DFT results

PBE0@PBE predicts that the (100) surface of Al4N3F3 (C2) (12.2 Å film) has a calculated minimum direct band gap of 3.707 eV.

PBE+D3(BJ) predicts that a 2D sheet of rhombohedral Pt3SSe5 (R3, #146) (layer count 1) has a calculated minimum direct band gap of 1.574 eV.

PBEsol gives a (10-10)-oriented surface of wurtzite HgTe (8.0 Å thick film) a calculated minimum direct band gap of 0.701 eV. In experiments on bulk HgTe (F-43m), the band gap is 0.0 eV (300 K).

LDA predicts that a (10-10)-oriented surface of wurtzite MgTe (P63mc, #186) (12.0 Å thick film) has a calculated minimum direct band gap of 2.229 eV. Experimentally, bulk MgTe (β, wurtzite, P63mc) has a band gap of 3.49 eV (direct).

PBEsol gives a (010)-oriented surface of monoclinic HfCaRb2Se4 (C2/m, #12) (8.1 Å thick film) a calculated minimum direct band gap of 2.162 eV.

r2SCAN predicts that a (100)-oriented surface of tetragonal MgTe3 (P-421m, #113) (15.5 Å thick film) (remark: doubtful: the cells may differ in a second way, such as a distortion that only some of them made, so their differences needn't come from the stated change) has a calculated minimum direct band gap of 0.257 eV.

LDA predicts that a (001)-oriented surface of rutile HfO2 (P42/mnm, #136) (8.0 Å thick film) has a calculated minimum direct band gap of 3.199 eV. As measured, bulk HfO2 (phase not stated) has a smallest direct gap of 5.9 eV.

HSE06 gives a (100)-oriented surface of orthorhombic AgLiNa3Cl3Br2 (Imm2, #44) (4.0 Å thick film) a calculated minimum direct band gap of 5.126 eV.

PBEsol predicts that a (001)-oriented surface of NaCl-type LiBr (8.1 Å thick film) has a calculated minimum direct band gap of 4.983 eV. When bulk LiBr (NaCl structure, Fm-3m) is measured, the band gap is 7.6 eV.

LDA predicts that a 2D sheet of monoclinic BiSbSeTe2 (Pm, #6) (layer count 1) has a calculated minimum direct band gap of 0.906 eV.

revTPSS gives a (11-20)-oriented surface of PbSb2O6-type CaSb2O6 (10.5 Å thick film) a calculated minimum direct band gap of 2.061 eV.

LDA predicts that a 2D sheet of rhombohedral SbScSeTe2 (R3m, #160) (2L) (remark: doubtful: the gap is so narrow that the bands may be crossed or inverted) has a calculated minimum direct band gap of 0.186 eV.

HSE06@PBE gives rhombohedral WSSe (R3m, #160) a calculated minimum direct band gap of 2.322 eV. In the lab, WSSe (alloy, P63/mmc) shows an optical gap of 1.77 eV (1 layer, micro-photoluminescence peak).

PBE gives the (010) surface of ScIn2AlN4 (Cm) (5.1 Å film) a calculated minimum direct band gap of 0.954 eV.

r2SCANh gives the (11-20) surface of HgSnCO (R3m) (3.6 Å film) a calculated minimum direct band gap of 1.714 eV.

PBE0 predicts that a (010)-oriented surface of orthorhombic NbAlO4 (Pbcn, #60) (16.9 Å thick film) has a calculated minimum direct band gap of 4.991 eV.